DFT results

When L12 CrNi3 [Pm-3m] (under uniaxial strain of +2% in the [001] direction) is calculated with PBEsol, the density of states within about 0.2 eV of the Fermi level is 1.125 states/eV per atom, the mean Fermi velocity is 2.075 10⁵ m/s, the spin polarisation near the Fermi level is 79.31 %, the largest spin moment on one atom is 2.027 μB, the energy relative to the unstrained cell is 2.839 meV/atom and the uniaxial stress, positive in tension is 4.193 GPa.
When ZnAsTe [Pmn21] (keeping the CoAsTe lattice) is calculated with r2SCAN, the density of states within about 0.2 eV of the Fermi level is 0.369 states/eV per atom, the Drude plasma energy (mean over directions) is 5.695 eV and the resistivity times mean free path, ρλ (mean over directions) is 12.89 10⁻¹⁶ Ω m².
We ran r2SCAN on ordered W0.375Mo0.625 [P4mm] (remark: doubtful) and found that its density of states within about 0.2 eV of the Fermi level is 0.448 states/eV per atom.
We ran PBEsol on YAgAs [P-6m2] and found that its density of states within about 0.2 eV of the Fermi level is 0.546 states/eV per atom, its mean Fermi velocity is 4.530 10⁵ m/s, its shear modulus (Hill average) is 39.35 GPa, its Young's modulus (Hill average) is 103.3 GPa, its elastic constant C11 is 166.9 GPa and its elastic constant C12 is 112.7 GPa.
We ran r2SCAN on Ir (iridium) [R-3m] and found that its density of states within about 0.2 eV of the Fermi level is 1.016 states/eV per atom, its mean Fermi velocity is 5.607 10⁵ m/s, its Drude plasma energy (mean over directions) is 8.513 eV, its Drude plasma energy (in the basal plane) is 8.957 eV, its Drude plasma energy (along c) is 7.549 eV and its resistivity times mean free path, ρλ (mean over directions) is 4.664 10⁻¹⁶ Ω m². Measurements on Ir (Fm-3m) find a product of resistivity and mean free path of 3.8 10⁻¹⁶ Ω m² (film, 295 K, by Fuchs' model, Fuchs-Sondheimer fit of resistivity against thickness).
When YPd2Al3 [P6/mmm] is calculated with HSE06, the density of states within about 0.2 eV of the Fermi level is 0.369 states/eV per atom.
When Sc4Sb3S [Cmmm] is calculated with HSE06, the density of states within about 0.2 eV of the Fermi level is 0.258 states/eV per atom, the shear modulus (Hill average) is 47.47 GPa, the Young's modulus (Hill average) is 118.1 GPa, the Poisson's ratio (Hill average) is 0.244, the longitudinal speed of sound in a polycrystal is 5.221 km/s and the transverse speed of sound in a polycrystal is 3.038 km/s.
We ran r2SCAN+rVV10 on P2Te [P21/m] (keeping the P2Se lattice) and found that its density of states within about 0.2 eV of the Fermi level is 0.235 states/eV per atom.